{"compound": "Au2CsP", "space_group": "I41/amd", "method": "r²SCAN", "heat of formation [eV atom⁻¹]": -0.51}
{"compound": "In3PAs2", "space_group": "Imm2", "system": "under biaxial strain of +1.6% in the (001) plane, other dimensions fixed", "method": "HSE", "computed min. direct gap [eV]": 0.455, "experiment": "unstrained In3PAs2 (alloy, F-43m): band gap = 0.7 eV (0 K, transmission edge and photoluminescence)"}
{"compound": "ZnPt2Fe", "space_group": "P4/mmm", "method": "N12", "heat of formation [eV atom⁻¹]": -0.38}
{"compound": "MgGeBi2", "space_group": "P4/mmm", "method": "r²SCAN", "heat of formation [eV atom⁻¹]": 0.21}
{"compound": "Pb5Ba", "space_group": "P6/mmm", "method": "r²SCAN", "atomic volume [Å^3/atom]": 33.3}
{"compound": "Ga8P4As3Sb", "space_group": "P3m1", "system": "+2% uniaxial strain along [11-20], other dimensions held", "method": "HSE", "computed min. direct gap [eV]": 0.211}
{"compound": "InGa2NAsP", "space_group": "Pm", "system": "Pm order with 56% unlike pairs", "method": "MACE-MPA-0 (machine-learned potential)", "atomic volume [Å^3/atom]": 20.0}
{"compound": "MgSe", "space_group": "R-3m", "method": "HSE06+D3", "CBM effective mass [mₑ]": 0.25}
{"compound": "Al4NP2Sb", "space_group": "Amm2", "system": "+4.5% shear strain between [010] and [001]", "method": "r²SCAN", "electronic density of states near the Fermi level (within about 0.2 eV) [states/eV per atom]": 0.130, "strain energy [meV atom⁻¹]": 8.091, "σ_shear [GPa]": 2.923}
{"compound": "Cd2SeTe", "space_group": "P3m1", "method": "MACE-MPA-0 (machine-learned potential)", "B0 [GPa]": 36}
{"compound": "AlGa3P2SbAs", "space_group": "P1", "system": "P = 4 GPa", "method": "PET-MAD-S 1.6+D3(BJ) (machine-learned potential)", "atomic volume [Å^3/atom]": 21.5}
{"compound": "HfCuGa", "space_group": "P-62m", "method": "MACE-MPA-0 (machine-learned potential)", "c44 [GPa]": 80.69, "isotropic Poisson ratio (VRH)": 0.302, "longitudinal sound speed in the polycrystalline material [km s⁻¹]": 4.318, "vt (polycrystal) [km s⁻¹]": 2.300, "Debye temperature derived from elastic moduli [K]": 302.8}
{"compound": "β-Ga2Se3", "space_group": "Cc", "system": "+0.5% uniaxial strain along [010]", "method": "r²SCAN", "strain energy [meV atom⁻¹]": 0.066, "uniaxial stress (tension positive) [GPa]": 0.243}
{"compound": "ZnHg2MgS4", "space_group": "R3m", "method": "GGA-PBEsol", "CBM effective mass [mₑ]": 0.08}
{"compound": "Ag4Ge2S4TeSe", "space_group": "Cm", "system": "-1% biaxial strain in the (001) plane", "method": "GGA-PBEsol", "CBM effective mass [mₑ]": 0.07}
{"compound": "Mo2Hf", "space_group": "Fd-3m", "method": "r2SCAN-L", "atomic volume [Å^3/atom]": 18.0, "experiment": "volume = 17.90 Å³/atom (diffraction)"}